| formula | symmetry | case | expt. | theory | result |
|---|---|---|---|---|---|
| α-GeSe | Pnma, #62 | atomically thin sheet, 1-layer | GeSe (orthorhombic (GeS-type, Pnma)): ionisation energy 5.47 eV (photoemission) | rev-vdW-DF2 | IP 4.7 eV |
| cubic LiPtAl₂ intermetallic | Fm3̄m, #225 | neutral Al monovacancy, supercell size: 32 atoms | - | optB88-vdW | N(E) within ~0.4 eV of EF 0.278 states/eV per atom |
| monoclinic GeSiSn | C2/m, #12 | (001) face, 5.3 Å slab, dangling bonds saturated with H | - | GGA-PBEsol | IP 5.0 eV |
| hexagonal La₂O₃ | P3̄m1, #164 | (0001) face, 6.0 Å thick | La2O3 (C-form, Ia-3): optical gap 5.6 eV (film, onset of strong absorption, UV absorption edge) | HSE06@PBE | calculated direct band gap 5.459 eV |